Calculated properties

Ge$_8$SSe$_7$ in Cm, no. 8, -2.25% axial strain in the [010] direction by GLLB-SC -> m$_e$* 0.26 m_e
Si$_2$CN$_4$ in Aea2, no. 41, under biaxial strain of -1% in the (001) plane by GGA-PBE -> energy relative to the unstrained structure 3.619 meV atom⁻¹, average of the two in-plane principal stresses (tension taken as positive) -3.995 GPa
LaOBiS$_2$, two-dimensional structure, +0.8% equibiaxial in-plane strain by GGA-PBE -> calculated E$_g$ (direct) 0.943 eV
GeSiO$_4$ in P2$_1$, no. 4 by GGA-PBEsol (remark: doubtful) -> E$_f$ -2.27 eV per atom
Sn$_2$SSe in R$\bar{3}$m, no. 166 by GGA-PBE -> single-crystal elastic constant C44 43.69 GPa, ν$_H$ 0.254, polycrystalline longitudinal sound velocity 4.068 km/s, transverse elastic wave velocity in the polycrystal 2.336 km/s, Debye temperature from elastic constants 259.5 K
InGaNSb in R3m, no. 160, under biaxial strain of +2% in the (0001) plane by r2SCAN+D3(BJ) -> near-Fermi-level density of states (DOS, window half-width ≈ 0.2 eV) 0.148 states/eV per atom
PbSiGe$_2$ in P2, no. 3 by LDA -> calculated density 7.698 g cm⁻³, average distance from each atom to its closest neighbor 2.625 Å, a-axis length 2.976 Å, b-axis lattice constant 7.604 Å, unit-cell edge length c 3.915 Å, conventional unit cell angle β 112.1 deg
GaAlNP in Pmm2 by PET-OMat-S (machine-learned potential) -> bulk elastic modulus 111 GPa
zincblende lead monoselenide by LAK (remark: doubtful: the cell is unstable against strain in DFT) -> single-crystal elastic constant C11 33.40 GPa, single-crystal elastic constant C12 30.54 GPa, single-crystal elastic constant C44 -5.31 GPa
beta-lithium aluminide by GGA-PBE -> average volume per atom 16.1 Å3/atom
Ta$_2$C (ditantalum carbide) in Fd$\bar{3}$m, no. 227 by PET-OMat-S (machine-learned potential) -> average volume per atom 14.1 Å3/atom; vs experiment: Ta2C (P-3m1): volume = 13.77 Å³/atom (293 K, diffraction)
ZnTeO$_4$ in F$\bar{4}$3m, no. 216 by MACE-MPA-0+D3(BJ) (machine-learned potential) -> G$_{VRH}$ 5.97 GPa, VRH Young's modulus 17.25 GPa, single-crystal elastic constant C11 58.27 GPa, single-crystal elastic constant C12 50.67 GPa, single-crystal elastic constant C44 8.07 GPa, ν$_H$ 0.446